Simulation summary

wurtzite cadmium(II) telluride, [1-100] axis strained uniaxially by -0.5%
functional: DFT-PBEsol
average volume per atom: 33.8 Å³ per atom
expt.: unstrained CdTe (F-43m): volume = 34.01 Å³/atom (diffraction)

Cu2ScGaO4 (space group No. 164)
functional: DFT-PBE
modulus of rigidity (Hill average): 48.71 GPa
polycrystalline Young's modulus (Hill): 130.8 GPa
C11: 198.4 GPa
C12: 73.32 GPa
C13: 93.29 GPa

Mg3S2Se (space group No. 164), (11-20) plane strained biaxially by -2%
functional: DFT (LDA)
average volume per atom: 17.3 Å³ per atom

ordered SnS1.5Se0.5 (space group No. 156), (0001) plane strained biaxially by -0.75%
functional: DFT (LDA)
calculated direct gap E_g,dir: 0.837 eV

Cd3Mg3S5Se (space group No. 8)
functional: PET-OMat-S (machine-learned potential)
modulus of rigidity (Hill average): 17.83 GPa
polycrystalline Young's modulus (Hill): 47.99 GPa

Zn2GeSiN4 (space group Pc)
functional: PBE+D3(BJ)
remark: doubtful: it includes the strain energy of another functional's geometry
E_form: -0.59 eV/atom

NbPtSi2 (space group No. 11), 6 GPa
functional: DFT-PBEsol
average volume per atom: 14.6 Å³ per atom

AlB2-type hafnium diboride (space group No. 191), (0001) plane strained biaxially by +0.8%
functional: LDA (VWN)+SOC
electronic density of states near the Fermi level (within about 0.2 eV): 0.103 states/eV per atom

RuGe (space group No. 221), uniaxial ε_[001] = +2.4%, ε_⊥ = 0
functional: DFT-PBEsol
remark: without LO-TO splitting
maximum zone-center phonon frequency (no LO-TO splitting): 158 cm⁻¹

VSnS4 (space group No. 12)
functional: LDA (VWN)
calculated band gap: 0.00 eV

Ga2YN3 (space group No. 71)
functional: DFT-HSE06
calculated direct gap E_g,dir: 1.870 eV

Pt4S4SeTe3 (space group No. 160)
functional: PET-MAD-S 1.6 (machine-learned potential)
remark: without LO-TO splitting
maximum zone-center phonon frequency (no LO-TO splitting): 315 cm⁻¹

α-cristobalite silicon dioxide (space group No. 92)
functional: r²SCAN+SOC
bulk modulus B_0: 15 GPa
expt.: bulk modulus = 16.4 GPa (single crystal, Brillouin scattering)

hexagonal close-packed titanium
functional: SevenNet-l3i5 (machine-learned potential)
average volume per atom: 17.4 Å³ per atom
expt.: volume = 17.64 Å³/atom (diffraction)

WTiCV (space group No. 160)
functional: PET-MAD-S 1.6 (machine-learned potential)
lowest Γ-point phonon frequency excluding acoustic modes (imaginary reported as negative): 102.2 cm⁻¹

Pb6Sn2Se3Te5 (space group No. 38), (001) plane strained biaxially by +1%
functional: PET-OMat-S (machine-learned potential)
average volume per atom: 33.3 Å³ per atom

In8GeSiO16 (space group No. 2), 2 GPa
functional: DFT-PBE
average electron effective mass: 0.21 m_0

WMoSSe3 (space group No. 156), (0001) plane strained biaxially by +1%
functional: PBE+D3(BJ)
average volume per atom: 19.5 Å³ per atom

WMoV2O8 (space group Cmmm)
functional: PET-OMat-S (machine-learned potential)
remark: doubtful: it relaxed to a cell whose proportions differ from the given one's by over 8%; without LO-TO splitting
maximum zone-center phonon frequency (no LO-TO splitting): 810 cm⁻¹

CaCo2O4 (space group No. 63), (001) in-plane biaxial strain of -2.25%, no out-of-plane cell relaxation
functional: DFT (LDA)
half-trace of the in-plane stress tensor (compression negative): -12.85 GPa

rutile GeO2 (space group P42/mnm), +1.6% uniaxial strain along [100]
functional: rigid-ion Morse (force field)
strain-induced change in total energy: 2.466 meV per atom
tension-positive uniaxial stress: 5.238 GPa

Cu2Ti3TeP6O24 (space group No. 146), (0001) plane strained biaxially by +3%
functional: DFT-r2SCAN
strain-induced change in total energy: 14.13 meV per atom
half-trace of the in-plane stress tensor (compression negative): 5.961 GPa

HfMo2CN2 (space group No. 164)
functional: DFT-PBE
calculated band gap: 0.00 eV

RbCd2AsSe (space group I-4m2)
functional: DFT-PBE
average volume per atom: 35.1 Å³ per atom